Formula  Space group  measured  Functional  ΔHf [eV/atom]
Mn15SrTeS15  Cm, no. 8  -  HSE06  -1.17
K2MgHfTe4  P2/m  -  r²SCAN+rVV10  -1.14
ThNdCN  P4/nmm, no. 129  -  r2SCAN  -1.00
ordered Hf0.5Ti0.5O2  Pca2_1, no. 29  HfTiO4 (orthorhombic alpha-PbO2 type, disordered, Pbcn): formation enthalpy -2034 kJ/mol (powder, 298 K, oxide-melt solution calorimetry with tabulated oxide enthalpies)  r2SCAN  -3.55
La2HfO5  Pnma  -  HSE06  -3.61
Ni2Y2O7  Fd-3m, no. 227  -  B3LYP  -2.24
FeLiAsO3  P1, no. 1  -  r²SCAN+U  -1.62
Th3Ga3CsTe3  P-31m, no. 162  -  r²SCAN+rVV10  -1.12
AgNbF6  P42/mcm  -  PBEsol  -2.59
Co3Mn5B32  P2/m, no. 10  -  r2SCAN  -0.15
Sn9Ni27CsTe18  P-6m2, no. 187  -  r²SCAN+rVV10  -0.16
InZnF3  Pm-3m, no. 221  -  r²SCAN+rVV10  -2.26
Mn2Co4Cu3CsO12  P-1, no. 2  -  r²SCAN+U  -1.38
In5Mg3TlTe12  C2, no. 5  -  r²SCAN+rVV10  -0.56
Na8Au2Te5Cl30  P-1  -  r2SCAN  -1.15
CaBiO5P  P2_1/c, no. 14  -  r2SCAN  -2.50
Hf2Po  C2/m, no. 12  -  r2SCAN  -0.35
ZrTeO5  P2_1/c, no. 14  -  r2SCAN  -2.13
silver hexafluorogermanate  P321, no. 150  -  HSE06  -1.99
Pt5Ge  P-3m1, no. 164  -  r²SCAN+rVV10  -0.15
Lu6Ni16Ge7  Fm-3m  -  r2SCAN  -0.57
SnCa3Br8  R-3m, no. 166  -  r²SCAN+rVV10  -1.92
CsAlSi  P4/nmm  -  r2SCAN  -0.12
ZnPd(BO3)2  P21/c  -  r²SCAN+rVV10  -1.78
Nb2Sc3C4  R-3m, no. 166  -  r2SCAN  -0.73
HgCu3Se4  P-43m, no. 215  -  r2SCAN  -0.18
CsCuSnSe3  C2/c  -  r²SCAN+rVV10  -0.73
NaLi6Be4Mo9Si14N36  Amm2  -  r²SCAN+rVV10  -1.19
MgCdAs4  P2221  -  r2SCAN  -0.28
Y2Th4SnSe12  C2/m  -  r²SCAN+rVV10  -1.80
MoIn30ZnO32  P4mm, no. 99  -  r2SCAN  -1.50
Ir3La  R-3m, no. 166  -  r2SCAN  -0.58